{"compound": "SnB", "space_group": "#160", "method": "DFT (r2SCAN)", "ρλ figure of merit for basal-plane transport [10⁻¹⁶ Ω m²]": 9.525, "c-axis resistivity–mean free path product [10⁻¹⁶ Ω m²]": 21.68}
{"compound": "Cs4Zn2SnSi", "space_group": "#38", "method": "hybrid DFT (HSE06)", "theoretical E_g^dir [eV]": 0.886}
{"compound": "Hf2NbV5S12", "space_group": "#1", "method": "DFT (r2SCAN)", "remark": "doubtful", "conduction-band effective mass [m_e]": 1.77}
{"compound": "Mg2GeO4", "space_group": "#164", "method": "rigid-ion Morse (force field)", "cell volume per atom [Å³/atom]": 11.4, "measured": "Mg2GeO4 (Fd-3m): volume 10.01 Å³/atom (diffraction)"}
{"compound": "K3AuSe2", "space_group": "R-3c", "method": "r2SCAN+D3(BJ)-ATM", "mean electronic dielectric constant ε_∞": 3.548, "orientationally averaged refractive index in the long-wavelength limit": 1.884, "extraordinary minus ordinary refractive index": 0.378}
{"compound": "NbAl", "space_group": "Fd-3m", "method": "DFT (LDA)", "minimum optical phonon frequency ω_min at the Γ point (imaginary modes negative) [1/cm]": 193.4}
{"compound": "CuSnF6", "space_group": "#2", "method": "DFT (r2SCAN)", "theoretical E_g [eV]": 1.00}
{"compound": "Cd2HgZnSe4", "space_group": "#82", "method": "MACE-MPA-0 (machine-learned potential)", "bulk modulus [GPa]": 43}
{"compound": "TiNiB", "space_group": "#63", "method": "r2SCAN+rVV10", "density of states within about 0.2 eV of the Fermi energy [states/eV per atom]": 0.558}
{"compound": "NbP2", "space_group": "#12", "system": "uniaxially strained by +3.6% along [010]", "method": "AM05", "cell volume per atom [Å³/atom]": 15.8}
{"compound": "TaTiB4", "space_group": "Pmmm", "system": "1 + 1 superlattice", "method": "DFT-PBEsol", "ΔH_f [eV/atom]": -0.96}
{"compound": "AlN", "space_group": "#136", "system": "+3% strain along [110], no Poisson relaxation", "method": "hybrid DFT (HSE06)", "theoretical E_g [eV]": 4.99, "measured": "unstrained AlN (P63mc): band gap 6.28 eV"}
{"compound": "Pb3Sn2Se4Te", "space_group": "#160", "system": "shear strain of +6.75% between the [0001] and [1-100] directions", "method": "hybrid DFT (HSE06)", "theoretical E_g^dir [eV]": 0.419}
{"compound": "TiWCoCu", "space_group": "#47", "system": "uniaxially strained by +1% along [001]", "method": "HISS", "theoretical E_g [eV]": 0.00}
{"compound": "CaClI", "space_group": "#12", "system": "under 2 GPa pressure", "method": "HSE06+D3", "minimum optical phonon frequency ω_min at the Γ point (imaginary modes negative) [1/cm]": 42.05}
{"compound": "LiSr2AgO4", "space_group": "#123", "method": "rVV10", "elastic Debye temperature θ_D [K]": 406.9}